Computed values

Compound & Space group & Case & Functional & Result & experiment \\
\hline
Ru2SiO6 & P21 & - & r2SCAN & volume 11.1 Å³ per atom & - \\
Re2CN3 & P21 & - & r2SCAN & bulk modulus 378 GPa & - \\
ZrIn2BaSe6 & R-3m & - & r2SCAN & density 5.45 g/cm³; energy above competing phases 176 meV/atom; cohesive energy 3.95 eV/atom & - \\
Co2Rh & Pnma & (210) surface & PBEsol & work function 5.07 eV & - \\
NbC & P63/mmc & no spin & r2SCAN & volume 11.2 Å³ per atom & NbC (Fm-3m): volume 11.16 Å³/atom (diffraction) \\
AgMn2InTe4 & I-42m & - & r2SCAN+rVV10 & volume 32.0 Å³ per atom & - \\
ZnO & P63/mmc & - & HSE06 & computed least direct gap 2.50 eV & ZnO (P63mc): band gap 3.2 eV (bulk) \\
CaBa3GeN4 & Pnna & - & r2SCAN & magnetic moment 0.00 μB per atom & - \\